DFT results

| Compound | Space group | Case | Functional | Result | measured |
|---|---|---|---|---|---|
| PtGeS | Pca2₁, no. 29 | temperature: 300 | r2SCAN+rVV10 | c-axis phonon thermal conductivity κph at T = 300 K (Boltzmann transport equation, r²SCAN meta-GGA) 29.06 W m⁻¹ K⁻¹ | - |
| CuBeAuSiTe4 | I-4 | temperature: 300 | r2SCAN+rVV10 | c-axis phonon thermal conductivity κph at T = 300 K (Boltzmann transport equation, r²SCAN meta-GGA) 1.43 W m⁻¹ K⁻¹ | - |
| CsGaP2 | P21 | temperature: 300 | r2SCAN | c-axis phonon thermal conductivity κph at T = 300 K (Boltzmann transport equation, r²SCAN meta-GGA) 0.86 W m⁻¹ K⁻¹ | - |
| AgCuWTe₄ | I222, no. 23 | temperature: 300 | r2SCAN+rVV10 | c-axis phonon thermal conductivity κph at T = 300 K (Boltzmann transport equation, r²SCAN meta-GGA) 0.86 W m⁻¹ K⁻¹ | - |
| rock-salt magnesium sulphide | - | temperature: 300 | r2SCAN+rVV10 | c-axis phonon thermal conductivity κph at T = 300 K (Boltzmann transport equation, r²SCAN meta-GGA) 19.05 W m⁻¹ K⁻¹ | - |
| TlGaSi₇Te₁₂ | P1, no. 1 | temperature: 300 | r2SCAN | c-axis phonon thermal conductivity κph at T = 300 K (Boltzmann transport equation, r²SCAN meta-GGA) 0.33 W m⁻¹ K⁻¹ | - |
| Se₅S | C2/c, no. 15 | temperature: 300 | r2SCAN+rVV10 | c-axis phonon thermal conductivity κph at T = 300 K (Boltzmann transport equation, r²SCAN meta-GGA) 0.42 W m⁻¹ K⁻¹ | - |
| barium diselenide (BaSe₂) | C2/c, no. 15 | temperature: 300 | r2SCAN+rVV10 | c-axis phonon thermal conductivity κph at T = 300 K (Boltzmann transport equation, r²SCAN meta-GGA) 1.89 W m⁻¹ K⁻¹ | - |
| InSnSiAs | R3m | temperature: 300 | r2SCAN+rVV10 | c-axis phonon thermal conductivity κph at T = 300 K (Boltzmann transport equation, r²SCAN meta-GGA) 28.85 W m⁻¹ K⁻¹ | - |
| Te₈S | C2, no. 5 | temperature: 300 | r2SCAN+rVV10 | c-axis phonon thermal conductivity κph at T = 300 K (Boltzmann transport equation, r²SCAN meta-GGA) 1.19 W m⁻¹ K⁻¹ | - |
| SrThAsP | F4̄3m, no. 216 | temperature: 300, grain: 50 | r2SCAN+rVV10 | c-axis phonon thermal conductivity κph at T = 300 K (Boltzmann transport equation, r²SCAN meta-GGA) 6.36 W m⁻¹ K⁻¹; κL/κL,bulk for 50 nm grains at 300 K (r2SCAN+vdW) 35 % | - |
| W2Se3S | P63/mmc | temperature: 300 | r2SCAN+rVV10 | c-axis phonon thermal conductivity κph at T = 300 K (Boltzmann transport equation, r²SCAN meta-GGA) 2.64 W m⁻¹ K⁻¹ | - |
| InSnTaO6 | P321 | temperature: 300 | r2SCAN | c-axis phonon thermal conductivity κph at T = 300 K (Boltzmann transport equation, r²SCAN meta-GGA) 7.57 W m⁻¹ K⁻¹ | - |
| BeAl₂S₄ | I4̄, no. 82 | temperature: 300 | r2SCAN | c-axis phonon thermal conductivity κph at T = 300 K (Boltzmann transport equation, r²SCAN meta-GGA) 27.22 W m⁻¹ K⁻¹ | - |
| CdSnP2 | P-4m2 | temperature: 300 | r2SCAN+rVV10 | c-axis phonon thermal conductivity κph at T = 300 K (Boltzmann transport equation, r²SCAN meta-GGA) 17.01 W m⁻¹ K⁻¹ | CdSnP2 (chalcopyrite, I-42d): thermal conductivity 14 W/(m K) (300 K) |
| SnGeTeSe | R3m, no. 160 | temperature: 300 | r2SCAN+rVV10 | c-axis phonon thermal conductivity κph at T = 300 K (Boltzmann transport equation, r²SCAN meta-GGA) 1.28 W m⁻¹ K⁻¹ | - |
| IrZnIn₂ | P4₂/mnm, no. 136 | temperature: 300 | r2SCAN | c-axis phonon thermal conductivity κph at T = 300 K (Boltzmann transport equation, r²SCAN meta-GGA) 3.74 W m⁻¹ K⁻¹ | - |
| ThAsH | P63/mmc | temperature: 300 | r2SCAN | c-axis phonon thermal conductivity κph at T = 300 K (Boltzmann transport equation, r²SCAN meta-GGA) 17.33 W m⁻¹ K⁻¹ | - |
| Cs2Ba4Zn5Sn29 | R3 | temperature: 300 | r2SCAN+rVV10 | c-axis phonon thermal conductivity κph at T = 300 K (Boltzmann transport equation, r²SCAN meta-GGA) 0.54 W m⁻¹ K⁻¹ | - |
| LaGaTeO₆ | P312, no. 149 | temperature: 300 | r2SCAN | c-axis phonon thermal conductivity κph at T = 300 K (Boltzmann transport equation, r²SCAN meta-GGA) 6.48 W m⁻¹ K⁻¹ | - |
| Ag₃CuSi₂Te₆ | P1, no. 1 | temperature: 300 | r2SCAN+rVV10 | c-axis phonon thermal conductivity κph at T = 300 K (Boltzmann transport equation, r²SCAN meta-GGA) 0.55 W m⁻¹ K⁻¹ | - |
| ZrFePo | F4̄3m, no. 216 | temperature: 300 | r2SCAN | c-axis phonon thermal conductivity κph at T = 300 K (Boltzmann transport equation, r²SCAN meta-GGA) 16.61 W m⁻¹ K⁻¹ | - |
| Cs₄TlPb₂BiO₆ | P2₁, no. 4 | temperature: 300 | r2SCAN | c-axis phonon thermal conductivity κph at T = 300 K (Boltzmann transport equation, r²SCAN meta-GGA) 0.53 W m⁻¹ K⁻¹ | - |
| Cd₃Be₁₁Te₁₄ | P4̄m2, no. 115 | temperature: 300 | r2SCAN+rVV10 | c-axis phonon thermal conductivity κph at T = 300 K (Boltzmann transport equation, r²SCAN meta-GGA) 3.78 W m⁻¹ K⁻¹ | - |
| AcRh₃O₆ | C2/m, no. 12 | temperature: 300 | r2SCAN | c-axis phonon thermal conductivity κph at T = 300 K (Boltzmann transport equation, r²SCAN meta-GGA) 10.30 W m⁻¹ K⁻¹ | - |
| Rb₉In₄As₇ | P1̄, no. 2 | temperature: 300 | r2SCAN+rVV10 | c-axis phonon thermal conductivity κph at T = 300 K (Boltzmann transport equation, r²SCAN meta-GGA) 0.39 W m⁻¹ K⁻¹ | - |
| Al2SeO6 | Pnnm | temperature: 300 | r2SCAN | c-axis phonon thermal conductivity κph at T = 300 K (Boltzmann transport equation, r²SCAN meta-GGA) 28.29 W m⁻¹ K⁻¹ | - |
| beryllium silicate (Be₂SiO₄) | Pc, no. 7 | temperature: 300, grain: 20 | r2SCAN | c-axis phonon thermal conductivity κph at T = 300 K (Boltzmann transport equation, r²SCAN meta-GGA) 95.36 W m⁻¹ K⁻¹ | - |
| rutile germanium oxide | P4₂/mnm, no. 136 | temperature: 300, grain: 20 | r2SCAN | c-axis phonon thermal conductivity κph at T = 300 K (Boltzmann transport equation, r²SCAN meta-GGA) 62.22 W m⁻¹ K⁻¹ | GeO2 (P42/mnm): thermal conductivity 52.9 W/(m K) (film, 1100 nm, along c, 300 K, time-domain thermoreflectance) |
| CaTiTaVCo₂RuSb₄ | R3m, no. 160 | temperature: 300 | r2SCAN | c-axis phonon thermal conductivity κph at T = 300 K (Boltzmann transport equation, r²SCAN meta-GGA) 3.28 W m⁻¹ K⁻¹ | - |
| chalcopyrite beryllium silicon nitride | - | temperature: 300 | r2SCAN | c-axis phonon thermal conductivity κph at T = 300 K (Boltzmann transport equation, r²SCAN meta-GGA) 204.77 W m⁻¹ K⁻¹ | - |
| CdIn₄P₄S | R3m, no. 160 | temperature: 300 | r2SCAN | c-axis phonon thermal conductivity κph at T = 300 K (Boltzmann transport equation, r²SCAN meta-GGA) 16.65 W m⁻¹ K⁻¹ | - |